When ordered Cd0.75Zn0.25S (P-43m, no. 215) (on the lattice of Cd3ZnSe4) is calculated with PBEsol+D3(BJ), the B_0 is 36 GPa.

When RbPbI2Br (P4/mmm) (at 3 GPa) is calculated with PBEsol, the mean atomic volume is 40.5 Å³ per atom.

When AgBiS2 (silver bismuth sulphide) (R-3m, no. 166) is calculated with PW91, the mean atomic volume is 22.5 Å³ per atom. In the lab, AgBiS2 (P-3m1) shows a volume of 22.79 Å³/atom (diffraction).

When ordered Sn0.25Ge0.25Si0.5O2 (Pmmm, no. 47) (+1% uniaxial strain along [010]) is calculated with revPBE+D3(BJ), the mean atomic volume is 9.5 Å³ per atom.

We ran PET-OMat-S (machine-learned potential) on NbAl3 (niobium trialuminide) (Cmmm, no. 65) and found that its mean atomic volume is 16.6 Å³ per atom.

When MoW3Te8 (Pm) is calculated with optB88-vdW, the mean density of states in a window of roughly ±0.4 eV centred on E_F is 0.304 states/eV per atom.

We ran PBE on Be3InPSb2 (P-6m2, no. 187) and found that its E_f is 0.08 eV/atom.

We ran MACE-MPA-0 (machine-learned potential) on B2 CoAl (Pm-3m) (+2% uniaxial strain along [111], other dimensions held) and found that its elastic strain energy is 5.055 meV atom⁻¹ and its uniaxial stress (+ tensile, − compressive) is 6.750 GPa.

When PbGeCl2I2 (R-3m, no. 166) is calculated with LDA, the conduction-band effective mass is 0.46 m₀.

When AlB3Sb4 (P-43m, no. 215) (+6.75% shear strain between [001] and [110]) is calculated with r2SCAN, the elastic strain energy is 21.05 meV atom⁻¹ and the σ_shear is 4.792 GPa.

When Al3PAs2 (P3m1, no. 156) is calculated with PBEsol, the reciprocal of the direction-averaged inverse hole effective mass is 0.283 m₀.

We ran PBE on Mo2Ga5 (P4/mbm, no. 127) (+1.8% shear strain between [100] and [001]) and found that its avg. NN distance r_NN is 2.697 Å, its distance from molybdenum to the closest atom in its first coordination shell is 2.681 Å and its longest center-to-vertex distance in the Mo coordination polyhedron is 2.818 Å.

When In2GaAsSb2 (Pmn2_1, no. 31) (+2.4% uniaxial strain along [100], other dimensions held) is calculated with PBEsol, the elastic strain energy is 4.323 meV atom⁻¹ and the uniaxial stress (+ tensile, − compressive) is 1.943 GPa.

When ZrTa2Si3 (P-3m1, no. 164) is calculated with PBEsol, the E_f is -0.31 eV/atom.

We ran PBE on ordered Hf0.5Ti0.5O2 (I-4m2, no. 119) and found that its E_f is -3.30 eV/atom. Experimentally, HfTiO4 (orthorhombic alpha-PbO2 type, disordered, Pbcn) has a formation enthalpy of -2034 kJ/mol (powder, 298 K, oxide-melt solution calorimetry with tabulated oxide enthalpies).

We ran LDA on ordered Mg0.5Zn0.5O (P-3m1, no. 164) (+2.4% uniaxial strain along [11-20], other dimensions held) and found that its conduction-band effective mass is 0.28 m₀.